Computed values

We ran r2SCAN on chalcopyrite AgAlSe<sub>2</sub> (I-42d) (+1% axial strain in the [001] direction) and found that its theoretical band gap is 1.77 eV. Experimentally, unstrained AgAlSe2 (chalcopyrite, I-42d) has a band gap of 2.55 eV.

When Al3Te2Se2 (C2/m) is calculated with PBEsol+D4, the density of states within about 0.2 eV of the Fermi level is 0.212 states/eV per atom.

When BaAsP2 (P-1) is calculated with PBEsol, the shear modulus (Hill average) is 24.17 GPa, the Young's modulus (Hill average) is 61.45 GPa, the Poisson's ratio (Hill average) is 0.271, the longitudinal speed of sound in a polycrystal is 4.097 km/s and the transverse speed of sound in a polycrystal is 2.296 km/s.

When hafnium gold zinc carbide (Hf<sub>4</sub>AuZnC<sub>2</sub>) (P-6m2) is calculated with TM, the density of states within about 0.2 eV of the Fermi level is 0.575 states/eV per atom.

We ran PBEsol+SOC on SrFe2Se6 (P-31m) (at 1.5 GPa) and found that its theoretical band gap is 0.00 eV.

When lanthanum nickel oxide (La<sub>2</sub>NiO<sub>4</sub>) (Cmce) is calculated with MACE-MPA-0 (machine-learned potential) (remark: doubtful: it relaxed to a cell whose proportions differ from the given one's by over 8%), the volume is 13.8 Å³ per atom. When it is measured, the volume is 13.46 Å³/atom (diffraction).

When MgSiO<sub>3</sub> post-perovskite (Cmcm) is calculated with SCAN+rVV10, the median energy of the optical transitions is 14.41 eV.

When C<sub>6</sub>F<sub>8</sub>O<sub>4</sub> (P-1) (3 GPa) is calculated with r2SCAN+D3(BJ) (remark: without LO-TO splitting), the top optical phonon is 1824 cm⁻¹.